La2Y2GePTe2 (No. 65), 3 + 3 superlattice by HSE06 => mean atomic volume 29 Å³ per atom
Mo2CoNi (No. 25) by r²SCAN => mean atomic volume 13 Å³ per atom
zirconium germanate (No. 65) by r²SCAN => mean atomic volume 11 Å³ per atom [lab value: ZrGeO4 (I41/a): volume 10.41 Å³/atom (diffraction)]
ordered Sr0.5Ca0.5GeO3 (No. 51), 2 + 2 superlattice by rigid-ion Morse (force field) => mean atomic volume 11 Å³ per atom
CuSiAsS (No. 160) by r²SCAN => mean atomic volume 19 Å³ per atom
InCu5 (P-3m1) by r²SCAN => mean atomic volume 14 Å³ per atom
RbAuC2 (No. 123) by r²SCAN => mean atomic volume 26 Å³ per atom
ordered In0.5Al0.5P0.5Sb0.5 (No. 115) by PET-OMat-S (machine-learned potential) => mean atomic volume 28 Å³ per atom